According to PET-MAD-S 1.6 (machine-learned potential), WSi (P213) has an atomic volume of 14.2 Å3/atom.
At the hybrid DFT (HSE06) level, Cu2AlBSe4 (I-4) (-3% axial strain in the [001] direction) shows an atomic volume of 19.3 Å3/atom.
According to DFT (PBEsol), AuAg2In (I4/mmm) has an atomic volume of 17.8 Å3/atom.
According to DFT (r2SCAN), LiZnSBr (P3m1) has an atomic volume of 21.7 Å3/atom.
According to DFT (r2SCAN), Ga5AlP2Sb4 (P3m1) has an atomic volume of 26.0 Å3/atom.
At the optB86b-vdW level, Ta5Mo2 (I4/mmm) shows an atomic volume of 17.1 Å3/atom.
According to r²SCAN+rVV10, Ni6InSn5 (R32) has an atomic volume of 16.8 Å3/atom.
According to DFT (r2SCAN), ordered Al2Se0.5S2.5 (P1) has an atomic volume of 22.6 Å3/atom.
According to DFT (r2SCAN), ordered Cd0.75Hg0.25S0.5Se0.5 (Pmm2) has an atomic volume of 27.2 Å3/atom.
According to DFT (PBEsol), CaNbB4 (P6/mmm) has an atomic volume of 10.3 Å3/atom.
At the r²SCAN+D3(BJ)-ATM level, AlPOTeSe2 (P1) shows an atomic volume of 25.3 Å3/atom.
According to hybrid DFT (HSE06), Hf2GaN (R3m) (at 10 GPa) has an atomic volume of 14.7 Å3/atom.
At the r²SCAN+SOC level, LuTi2AlGa3 (Fmm2) shows an atomic volume of 17.3 Å3/atom.
According to MS-B86bl, white tin (tin) (+0.5% axial strain in the [100] direction) has an atomic volume of 27.4 Å3/atom. Measurements on unstrained Sn (I41/amd) find a volume of 27.06 Å³/atom (298 K, diffraction).
At the hybrid DFT (HSE06) level, B2NP (R3m) (+1.5% biaxial strain parallel to (0001)) shows an atomic volume of 8.9 Å3/atom.
At the r²SCAN+SOC level, NbVWSi6 (Fmm2) shows an atomic volume of 13.6 Å3/atom.